{"formula": "(100) GaB2N3 surface", "sg": "Imm2", "case": "slab thickness = 8.2 Å", "xc": "DFT (LDA)", "E_vac − E_CBM [eV]": 4.05}
{"formula": "manganous sulfide (MnS)", "sg": "R-3m", "case": "Cd_Mn, 1-in-14 replacement", "xc": "DFT-PBE", "lattice parameter a [Å]": 3.664, "cell parameter along the c axis [Å]": 8.891, "mean distance between the dopant and its 6 nearest neighbours [Å]": 2.673, "atomic volume change ΔΩ/Ω_0 [%]": 1.829}
{"formula": "(110) zinc-blende SiGe surface", "case": "d_slab = 5.9 Å, hydrogen termination", "xc": "DFT (LDA)", "E_vac − E_VBM [eV]": 4.82}
{"formula": "(10-10) Hf2ZrCN2 surface", "sg": "P-3m1", "case": "slab thickness = 5.6 Å", "xc": "r2SCAN+rVV10", "calculated band gap E_g [eV]": 0.00}
{"formula": "Pb2ZnO3", "sg": "P4mm", "case": "Ag substituting for Zn (site 1 of 2), 1 in 4", "xc": "DFT (r2SCAN)", "remark": "doubtful", "calculated max. energy gap near E_F [eV]": 0.483}
{"formula": "FeMnSSe", "sg": "R3m", "case": "(11-20) surface, 7.0 Å film", "xc": "DFT-PBEsol", "remark": "doubtful", "electronic density of states near the Fermi level (within about 0.2 eV) [states/eV per atom]": 0.749, "spin polarization P close to the Fermi level [%]": -9.67, "maximum local spin moment [μB]": 3.138}
{"formula": "(11-20) Ga3P2As surface", "sg": "P3m1", "case": "slab thickness = 7.9 Å", "xc": "DFT-PBE", "mean nearest-neighbour distance [Å]": 2.377, "distance between the top and bottom atomic planes of the slab [Å]": 6.670, "minimum interatomic distance [Å]": 2.344}
{"formula": "(100) TaNbP2 surface", "sg": "Imm2", "case": "slab thickness = 10.0 Å", "xc": "DFT-PBE", "mean nearest-neighbour distance [Å]": 2.483, "distance between the top and bottom atomic planes of the slab [Å]": 8.465, "minimum interatomic distance [Å]": 2.395}
{"formula": "Sc2InN3", "sg": "Immm", "case": "(001) surface, 9.6 Å film", "xc": "DFT-PBEsol", "E_vac − E_VBM [eV]": 3.79}
{"formula": "(100) beta-dilithium sulfate surface", "sg": "P21/c", "case": "slab thickness = 8.1 Å", "xc": "DFT-PBE", "E_surf [J/m²]": 0.27}
{"formula": "(110) half-Heusler YAuSn surface", "case": "slab thickness = 11.7 Å", "xc": "hybrid DFT (HSE06)", "calculated band gap E_g [eV]": 0.00}
{"formula": "GeSb2SeTe3", "case": "two-dimensional (2D) nanosheet", "xc": "DFT-PBEsol", "remark": "doubtful", "E_vac − E_VBM [eV]": 4.39}
{"formula": "zinc-blende carborundum", "xc": "HSE06@PBE", "calculated band gap E_g [eV]": 2.30, "experiment": "band gap 2.39 eV (3C)"}
{"formula": "In4GaP4As", "sg": "Cm", "case": "Se_P (site 1 of 4), 1-in-12 replacement", "xc": "DFT-PBE", "lattice parameter a [Å]": 7.325, "b-axis lattice constant [Å]": 4.219, "cell parameter along the c axis [Å]": 17.30, "mean distance between the dopant and its 4 nearest neighbours [Å]": 2.750, "atomic volume change ΔΩ/Ω_0 [%]": 2.052}
{"formula": "ScRuGe", "sg": "P-62m", "xc": "DFT (LDA)", "lattice parameter a [Å]": 6.848, "cell parameter along the c axis [Å]": 3.403, "D_calc [g/cm3]": 7.881, "mean nearest-neighbour distance [Å]": 2.557, "minimum interatomic distance [Å]": 2.432, "experiment": "a = 6.948 Å (Guinier powder X-ray diffraction)"}
{"formula": "MoPt2", "sg": "Immm", "xc": "DFT-PBE", "lattice parameter a [Å]": 2.780, "b-axis lattice constant [Å]": 3.973, "cell parameter along the c axis [Å]": 8.357, "D_calc [g/cm3]": 17.49, "mean nearest-neighbour distance [Å]": 2.746, "minimum interatomic distance [Å]": 2.729, "experiment": "a = 2.765, b = 3.938, c = 8.296 Å (diffraction, on the paper's own axes)"}
{"formula": "Co3NiPtCu3Al8", "sg": "Pmm2", "xc": "DFT (LDA)", "electronic density of states near the Fermi level (within about 0.4 eV) [states/eV per atom]": 0.412, "maximum local spin moment [μB]": 0.009}
{"formula": "(010) ZnSiS3 surface", "sg": "Cc", "case": "slab thickness = 5.6 Å", "xc": "DFT-PBE", "E_vac − E_CBM [eV]": 4.62}
{"formula": "TaW2Mo", "sg": "C2/c", "case": "(001) surface, 6.8 Å film", "xc": "DFT-PBEsol", "E_surf [J/m²]": 3.36}
{"formula": "nickel sulphide (NiS)", "sg": "Fm-3m", "case": "(001)-oriented surface, slab thickness = 9.3 Å", "xc": "DFT-PBEsol", "E_surf [J/m²]": 0.55}
{"formula": "(0001) hcp indium metal surface", "sg": "P63/mmc", "case": "slab thickness = 10.5 Å", "xc": "DFT (LDA)", "remark": "doubtful: it includes the strain energy of another functional's geometry", "E_surf [J/m²]": 0.45, "experiment": "In (I4/mmm): mean surface energy 0.6 J/m²"}
{"formula": "Sn3S2Se4", "sg": "R3", "case": "two-dimensional (2D) nanosheet, 2-layer", "xc": "DFT-PBE", "remark": "doubtful", "E_vac − E_CBM [eV]": 5.40}
{"formula": "Sb6STe8", "sg": "C2/m", "xc": "PET-OMat-S+D3(BJ) (machine-learned potential)", "lowest ω_opt(Γ) (< 0 if imaginary) [cm⁻¹]": 35.27}
{"formula": "CdSnI2Br2", "sg": "C2/m", "xc": "rev-vdW-DF2", "D_calc [g/cm3]": 5.040, "mean nearest-neighbour distance [Å]": 2.922, "lattice parameter a [Å]": 13.63, "b-axis lattice constant [Å]": 4.239, "cell parameter along the c axis [Å]": 7.449, "conventional-cell β [deg]": 99.27}